crystal  space group  system  lab value  functional  remark  result
Pd3NiGe2Si2  Pm  -  -  PBE  -  unit cell dimension a 5.598 Å; lattice parameter b 3.514 Å; unit-cell parameter c 6.169 Å; ρ 7.929 g/cm^3; mean distance to the closest neighbouring atom 2.427 Å; interaxial angle β in the conventional cell 90.01 °
Fe₂SiO₄  Pnma, #62  -  a = 4.821, b = 10.479, c = 6.091 Å (olivine, 300 K, Pbnm setting, neutron powder diffraction, on the paper's own axes)  PBE+U  -  unit cell dimension a 10.62 Å; lattice parameter b 6.162 Å; unit-cell parameter c 4.885 Å
LuCrB₄  Pbam, #55  -  -  PBE  -  unit cell dimension a 5.876 Å; lattice parameter b 11.35 Å; unit-cell parameter c 3.384 Å
Mg₃H₄O₅  P3̄m1, #164  -  -  r2SCAN+D3(BJ)  -  unit cell dimension a 3.062 Å; unit-cell parameter c 11.83 Å; ρ 2.713 g/cm^3; mean distance to the closest neighbouring atom 1.333 Å; shortest Mg–neighbor distance in the first coordination shell 2.055 Å; maximum first-shell bond length around magnesium 2.138 Å
TiMoSTe₃  P3m1, #156  uniaxially strained by -2.25% along [0001]  -  rev-vdW-DF2  -  unit cell dimension a 3.553 Å; unit-cell parameter c 13.20 Å; ρ 6.430 g/cm^3; mean distance to the closest neighbouring atom 2.645 Å; shortest S–neighbor distance in the first coordination shell 2.420 Å; maximum first-shell bond length around sulfur 2.420 Å
VCrMo2N4  P-3m1  -1.2% biaxial strain in the (0001) plane  -  PBE  doubtful  unit cell dimension a 2.772 Å; unit-cell parameter c 10.95 Å; ρ 7.996 g/cm^3; mean distance to the closest neighbouring atom 2.076 Å; shortest N–neighbor distance in the first coordination shell 2.036 Å; maximum first-shell bond length around nitrogen 2.172 Å
NbMoN₂  P6₃/mmc, #194  biaxial ε_∥ = -1.5%, (0001) plane  -  PBE  -  unit cell dimension a 2.845 Å; unit-cell parameter c 11.65 Å; ρ 8.817 g/cm^3; mean distance to the closest neighbouring atom 2.166 Å; shortest N–neighbor distance in the first coordination shell 2.136 Å; maximum first-shell bond length around nitrogen 2.257 Å
AuCdSn₂  P3̄m1, #164  -  -  PBEsol  -  unit cell dimension a 4.489 Å; unit-cell parameter c 5.607 Å; ρ 9.280 g/cm^3; mean distance to the closest neighbouring atom 2.821 Å; shortest Sn–neighbor distance in the first coordination shell 2.839 Å; maximum first-shell bond length around tin 3.069 Å
RuCo₄  I4/mmm, #139  3 GPa  -  PBE  -  unit cell dimension a 2.547 Å; unit-cell parameter c 17.45 Å; ρ 9.883 g/cm^3; mean distance to the closest neighbouring atom 2.479 Å; average Co-site bond length (12 nearest neighbors) 2.510 Å
InCuO  C2/c, #15  2.5 GPa  -  r2SCAN  -  unit cell dimension a 6.859 Å; lattice parameter b 6.146 Å; unit-cell parameter c 10.25 Å; ρ 6.242 g/cm^3; mean distance to the closest neighbouring atom 1.989 Å
ZrTiSe₂S₂  P3m1, #156  biaxial ε_∥ = +0.5%, (0001) plane  -  PBE+D3(BJ)  -  unit cell dimension a 3.573 Å; unit-cell parameter c 23.09 Å; ρ 4.699 g/cm^3; mean distance to the closest neighbouring atom 2.555 Å; shortest Zr–neighbor distance in the first coordination shell 2.543 Å; maximum first-shell bond length around zirconium 2.659 Å
LaY₃Pt₄Bi₄  Cm, #8  -  -  PBEsol  -  unit cell dimension a 15.72 Å; lattice parameter b 4.741 Å; unit-cell parameter c 8.211 Å; ρ 11.14 g/cm^3; mean distance to the closest neighbouring atom 2.865 Å; interaxial angle β in the conventional cell 100.0 °
MgCd₂ZnSe₄  Pm, #6  -  -  PBE  -  unit cell dimension a 6.980 Å; lattice parameter b 4.260 Å; unit-cell parameter c 7.398 Å; ρ 4.758 g/cm^3; mean distance to the closest neighbouring atom 2.567 Å; interaxial angle β in the conventional cell 90.03 °
Ti₂TaNbSi₂Ge₂  Pmm2, #25  biaxial ε_∥ = +2%, (010) plane  -  PBE  -  unit cell dimension a 3.692 Å; lattice parameter b 4.579 Å; unit-cell parameter c 7.728 Å; ρ 7.258 g/cm^3; mean distance to the closest neighbouring atom 2.631 Å; shortest Ti–neighbor distance in the first coordination shell 2.588 Å
SnGe₅Si₂  P3m1, #156  -  -  r2SCAN  -  unit cell dimension a 4.036 Å; unit-cell parameter c 13.31 Å; ρ 4.757 g/cm^3; mean distance to the closest neighbouring atom 2.451 Å; shortest Sn–neighbor distance in the first coordination shell 2.551 Å; maximum first-shell bond length around tin 2.634 Å
Co₃NiSi₈  C2/m, #12  -  -  PBEsol  -  unit cell dimension a 12.48 Å; lattice parameter b 3.764 Å; unit-cell parameter c 6.518 Å; ρ 5.070 g/cm^3; mean distance to the closest neighbouring atom 2.294 Å; interaxial angle β in the conventional cell 100.1 °
HfSn₃S₈  R3̄m, #166  -  -  PBE  -  unit cell dimension a 7.471 Å; unit-cell parameter c 18.14 Å; ρ 4.494 g/cm^3; mean distance to the closest neighbouring atom 2.588 Å
Ta₂NbW₂C₅  R3̄m, #166  5 GPa  -  PBEsol  -  unit cell dimension a 3.098 Å; unit-cell parameter c 37.99 Å; ρ 13.93 g/cm^3; mean distance to the closest neighbouring atom 2.179 Å; shortest Nb–neighbor distance in the first coordination shell 2.216 Å; maximum first-shell bond length around niobium 2.216 Å
Mo₂ReS₆  P3m1, #156  biaxial ε_∥ = -1.5%, (0001) plane  -  PBE+D3(BJ)  -  unit cell dimension a 3.111 Å; unit-cell parameter c 18.10 Å; ρ 6.243 g/cm^3; mean distance to the closest neighbouring atom 2.394 Å; shortest Re–neighbor distance in the first coordination shell 2.395 Å; maximum first-shell bond length around rhenium 2.409 Å
CsMn₂P₂  I4/mmm, #139  ferromagnetic  CsMn2P2 (I4/mmm): a = 4.095, c = 14.204 Å (298 K, X-ray powder diffraction)  PBEsol  -  unit cell dimension a 3.753 Å; unit-cell parameter c 14.47 Å; ρ 4.964 g/cm^3; mean distance to the closest neighbouring atom 2.510 Å
CsLuCuO₃  Imm2, #44  -  -  LDA  -  unit cell dimension a 3.496 Å; lattice parameter b 4.118 Å; unit-cell parameter c 11.98 Å; ρ 8.073 g/cm^3; mean distance to the closest neighbouring atom 2.077 Å
TaNbMoP₃  P3m1, #156  biaxial ε_∥ = -1%, (0001) plane  -  PBEsol  -  unit cell dimension a 3.228 Å; unit-cell parameter c 9.876 Å; ρ 8.619 g/cm^3; mean distance to the closest neighbouring atom 2.476 Å; shortest Ta–neighbor distance in the first coordination shell 2.507 Å; maximum first-shell bond length around tantalum 2.510 Å
HfSeTe  -  sheet  -  PBEsol  -  unit cell dimension a 3.794 Å; mean distance to the closest neighbouring atom 2.723 Å; vertical distance between the top and bottom atoms 3.347 Å
Nb₂WCrN₄  Amm2, #38  -  -  PBEsol  -  unit cell dimension a 2.870 Å; lattice parameter b 5.593 Å; unit-cell parameter c 9.889 Å; ρ 9.996 g/cm^3; mean distance to the closest neighbouring atom 2.144 Å; shortest N–neighbor distance in the first coordination shell 2.131 Å